DFT results

Cu₃Fe₃Sc₅CrO₁₅ (P31m) by r2SCAN+U+rVV10 => volume 11.7 Å³ per atom
Ni₂HfO₅ (R3̄m) by r2SCAN+U => volume 11.8 Å³ per atom
Ba₂SiSb₆ (C2/c) by r2SCAN => volume 37.9 Å³ per atom
AuAl5Si4 (Pmma) by r2SCAN => volume 19.4 Å³ per atom
Cu₃WSe₅ (C2) by r2SCAN+rVV10 => volume 22.8 Å³ per atom
Hf₂GeO₂ (P1̄) by r2SCAN => volume 14.5 Å³ per atom
Zn4O2NF (P21/m) by r2SCAN => volume 13.2 Å³ per atom
Hf₃MnRuAlO (F4̄3m) by r2SCAN => volume 15.3 Å³ per atom
tetragonal BaC₂ by r2SCAN => volume 23.1 Å³ per atom
Ga₂O₃ (C2/c) by r2SCAN+U => volume 10.5 Å³ per atom [measured: Ga2O3 (C2/m): volume = 10.44 Å³/atom (273 K, diffraction)]
BiRuO₃(OH)₂ (Cc) by r2SCAN => volume 10.8 Å³ per atom
Co₂Ni₂PdAs (Cmcm) by r2SCAN => volume 12.3 Å³ per atom
Al₂Te₂S (C2) by r2SCAN+rVV10 => volume 30.7 Å³ per atom
Mg₂CoSe₃ (Imm2) by r2SCAN+rVV10 => volume 20.5 Å³ per atom
AgGaS₂ (P2₁/c) by r2SCAN => volume 21.3 Å³ per atom [measured: AgGaS2 (I-42d): volume = 21.30 Å³/atom (diffraction)]
NbFeNiAs (Cmcm) by r2SCAN+rVV10 => volume 14.2 Å³ per atom
MnFe₄Al₃ (I4/mmm) by r2SCAN => volume 12.6 Å³ per atom
NbCo₂As₃ (P6̄m2), non-spin-polarized by r2SCAN+rVV10 => volume 14.7 Å³ per atom
Ti₄MnGaAl₂ (P4/mmm) by r2SCAN => volume 16.0 Å³ per atom
SiTeS₄ (P2₁/c) by r2SCAN+rVV10 => volume 25.0 Å³ per atom
AlGe₂N₃ (P6̄m2) by r2SCAN => volume 15.9 Å³ per atom
FeAlSi (Fdd2) by r2SCAN => volume 12.1 Å³ per atom
PdCu₂Sb₂ (P6₃/mmc) by PBEsol => volume 17.9 Å³ per atom
Rb₂(NH₂)Cl (R3̄m) by r2SCAN+rVV10 => volume 21.6 Å³ per atom
calcium ferrite-type MgAl2O4 (Pnma) by r2SCAN => volume 8.6 Å³ per atom [measured: MgAl2O4 (Fd-3m): volume = 9.45 Å³/atom (diffraction)]
Mg₂IrO₄ (I4/mmm) by r2SCAN => volume 10.3 Å³ per atom
Y10TiB16O3 (P-3m1) by r2SCAN => volume 12.1 Å³ per atom
La₅Sb₄P (R3̄m) by r2SCAN+rVV10 => volume 33.3 Å³ per atom
BiRuO₅ (C2/c) by r2SCAN+rVV10 => volume 15.8 Å³ per atom
Ga₅Si (C2/c) by r2SCAN => volume 19.0 Å³ per atom
In2TiF6 (C2/m) by r2SCAN+U => volume 16.7 Å³ per atom
Ni₂IrO₅ (P2₁/c) by r2SCAN+U => volume 9.8 Å³ per atom